DFT results

Task: estimate the RPA@r2SCAN result for AlScSi$_{2}$ in No. 164 (remark: doubtful: it includes the strain energy of another functional's geometry).
Answer: enthalpy of formation -0.30 eV atom⁻¹

Task: estimate the HSEsol result for C$_{10}$H$_{8}$Br$_{2}$F$_{2}$N$_{2}$Pd in No. 2.
Answer: calculated E$_{gap}$ 3.75 eV

Q: What does mTASK give for BrCs$_{2}$F$_{6}$Fe in No. 139 (spins ferromagnetic)?
A: The net magnetization is 0.50 μB/atom.

Task: estimate the r2SCAN0 result for Al$_{4}$As$_{4}$SeZn in No. 160.
Answer: calculated minimum direct band gap 3.441 eV

Task: estimate the SOGGA11 result for Na$_{5}$NpO$_{6}$ in No. 12 (+0.75% biaxial strain in the (100) plane).
Answer: average ε$_{∞}$ 3.005 and long-wavelength index of refraction (isotropic average) 1.734

Q: What does DFT (r2SCAN) give for Cu$_{2}$Sn$_{2}$Y in No. 129 (-1% biaxial strain in the (001) plane)?
A: The average volume per atom is 20.0 Å³ per atom.

Measurements on C4H16B5NO11 (P1) find a volume of 9.50 Å³/atom (120 K, diffraction).
Task: estimate the rVV10 result for C4H16B5NO11 in P1 (remark: doubtful: the cell isn't fully relaxed).
Answer: average volume per atom 9.3 Å³ per atom

As measured, unstrained Co3V (P6/mmm) has a volume of 11.21 Å³/atom (diffraction).
Task: estimate the MEAM (force field) result for L12 Co$_{3}$V (+2% biaxial strain in the (111) plane).
Answer: average volume per atom 11.4 Å³ per atom

Q: What does DFT (r2SCAN) give for Co6CuAg in Pmm2 (at 10 GPa)?
A: The net magnetization is 1.39 μB/atom.

Task: estimate the hybrid DFT (HSE06) result for Sr4Ni3As in Pmm2.
Answer: calculated E$_{gap}$ 0.00 eV

Q: What does hybrid DFT (HSE06) give for LuO$_{6}$TaTi in No. 163 (on the lattice of LaTiTaO6)?
A: The average nearest-neighbor distance ⟨d$_{NN}$⟩ is 2.035 Å and the ⟨d⟩ from the Lu site to its 6 NNs is 2.389 Å.

Q: What does MACE-MPA-0 (machine-learned potential) give for NPbScTi in No. 164 (P-3m1 order with 17% unlike pairs)?
A: The average volume per atom is 16.6 Å³ per atom.

Task: estimate the vdW-DF result for In2Ti2O7 in C2/m (-1% biaxial strain in the (001) plane).
Answer: average volume per atom 14.5 Å³ per atom

As measured, PbPo (Fm-3m) has a volume of 35.77 Å³/atom (diffraction).
Q: What does DFT (PBEsol) give for PbPo in No. 225?
A: The average volume per atom is 35.5 Å³ per atom.

Q: What does SevenNet-l3i5+D3(BJ) (machine-learned potential) give for BeCd$_{5}$S$_{3}$Te$_{3}$ in No. 8 (-1.2% biaxial strain in the (001) plane)?
A: The energy relative to the unstrained structure is 1.316 meV per atom and the average in-plane stress (tensile positive) is -0.639 GPa.

Experimentally, unstrained Ni0.5Pt0.5 (alloy, Fm-3m) has an ordered moment of 0.28 μB (for Ni, magnetic diffuse neutron scattering).
Task: estimate the r2SCAN+SOC result for L10 NiPt in No. 123 (+3% shear strain between [001] and [100]).
Answer: density of states within about 0.2 eV of the Fermi energy 1.035 states/eV per atom, max. atomic spin moment m$_{s}$ 0.887 Bohr magnetons and magnitude of the largest atomic orbital magnetic moment 0.096 Bohr magnetons

Task: estimate the PET-OMat-S (machine-learned potential) result for CrCdO2 in R-3m.
Answer: average volume per atom 13.4 Å³ per atom

Q: What does DFT (r2SCAN) give for BiScZr in No. 139 (-4.5% biaxial strain in the (110) plane)?
A: The density of states within about 0.2 eV of the Fermi energy is 0.957 states/eV per atom, the energy relative to the unstrained structure is 58.91 meV per atom and the average in-plane stress (tensile positive) is -9.427 GPa.

Task: estimate the DFT (r2SCAN) result for K$_{2}$N$_{4}$TiW in No. 82.
Answer: enthalpy of formation -0.99 eV atom⁻¹

Task: estimate the DFT (PBEsol) result for CdLa$_{2}$Si$_{2}$ in No. 12.
Answer: enthalpy of formation -0.59 eV atom⁻¹

Q: What does SevenNet-0 (machine-learned potential) give for CdMg$_{3}$O$_{4}$ in No. 166?
A: The average volume per atom is 10.6 Å³ per atom.

Q: What does DFT (r2SCAN) give for Pb$_{3}$Sn$_{2}$Te$_{6}$Zn in No. 12 (remark: doubtful)?
A: The CBM effective mass is 0.18 m0.

Task: estimate the DFT (LDA) result for MoSe$_{8}$Ti$_{2}$Zr in No. 12 (+3% biaxial strain in the (100) plane).
Answer: net magnetization 0.15 μB/atom

Q: What does mTASK give for Cr$_{5}$RbS$_{8}$ in No. 12 (+1.5% biaxial strain in the (001) plane, other dimensions held)?
A: The net magnetization is 1.07 μB/atom.

Q: What does DFT (r2SCAN) give for F$_{6}$GeK$_{2}$Mn in No. 148 (-2% biaxial strain in the (0001) plane)?
A: The average volume per atom is 15.3 Å³ per atom.

Task: estimate the DFT (r2SCAN) result for Au1 C1 Ca2 in Cmcm.
Answer: enthalpy of formation -0.02 eV atom⁻¹

Task: estimate the DFT (PBEsol) result for AlIn$_{4}$P$_{3}$Sb$_{2}$ in No. 44.
Answer: B$_{0}$ 58 GPa

Q: What does DFT (PBEsol) give for AlHfSc in No. 194?
A: The enthalpy of formation is -0.23 eV atom⁻¹.

Q: What does TASK give for CdGeO$_{3}$ in No. 167?
A: The strong-absorption onset (α = 10 μm⁻¹) is 4.585 eV, the spectral reflectance at 589 nm is 10.56 %, the refractive index at a wavelength of 589 nm is 1.963, the optical constant k at λ = 589 nm is 0.000, the refractive index at a wavelength of 193 nm is 2.178 and the optical constant k at λ = 193 nm is 0.413.

Q: What does optB88-vdW give for orthorhombic LaO$_{4}$Ta (-3% uniaxial strain along [100])?
A: The calculated E$_{gap}$ is 3.67 eV.

Q: What does PET-OMAD-S+D3(BJ) (machine-learned potential) give for AlN$_{3}$ScY in No. 44?
A: The enthalpy of formation is -1.71 eV atom⁻¹.

Q: What does PET-OMat-S (machine-learned potential) give for Fe$_{2}$MnPd$_{2}$Pt in No. 12?
A: The B$_{0}$ is 161 GPa.